DFT results

Formula  Symmetry  Case  measured  Functional  Result
CsCl-type ruthenium aluminide  -  +0.8% biaxial strain in the (110) plane  unstrained RuAl (Pm-3m): volume = 13.39 Å³/atom (diffraction)  HISS+SOC  average volume per atom 13.1 Å³/atom
CuSbTe  Pmn2₁, No. 31  -  -  MACE-MPA-0 (machine-learned potential)  GH 15.02 GPa; VRH Young's modulus 41.12 GPa; Hill-averaged Poisson ratio 0.369; isotropic aggregate VP 3.200 km/s; aggregate shear-wave velocity VS 1.458 km/s; ΘD (elastic) 168.4 K
Pb₄GeSe₂Te₃  I4mm, No. 107  -  -  PET-OMat-S (machine-learned potential)  average volume per atom 32.3 Å³/atom
AuBiAs  P2₁3, No. 198  -  -  DFT-PBEsol  formation enthalpy -0.02 eV/atom
Hg3Be2Se4Te  R3m  -  -  PET-OMat-S (machine-learned potential)  average volume per atom 26.1 Å³/atom
Ba2LaCoO6  Fm-3m  -1% biaxial strain in the (001) plane  -  GAM  average volume per atom 15.2 Å³/atom
ZrPtAl  P6̄2m, No. 189  -  -  PET-OMAD-S (machine-learned potential)  second-order elastic constant C44 79.42 GPa; Hill-averaged Poisson ratio 0.390; isotropic aggregate VP 4.450 km/s; aggregate shear-wave velocity VS 1.887 km/s; ΘD (elastic) 244.9 K
CoNi₂Cd  P4/mmm, No. 123  -  -  DFT-PBEsol  mean density of states in a window of roughly ±0.2 eV centred on EF 0.963 states/eV per atom; mean Fermi velocity ⟨vF⟩ 2.764 10⁵ m/s; electron spin polarization in an energy window around EF -63.60 %; GH 68.09 GPa; VRH Young's modulus 180.1 GPa; second-order elastic constant C11 263.6 GPa